Computed values

Crystal	Space group	System	experiment	Theory	net spin moment [μ_B/atom]
orthorhombic FeCoPtNi	Pmmm	ε_[010] = +1%, uniaxial	unstrained FeCoPtNi (alloy, Fm-3m): saturation moment per atom = 1.452 μB (50 K, isothermal magnetization)	LDA	1.3
MnWSb2	P-3m1	at 3 GPa	-	GGA-PBEsol	0.7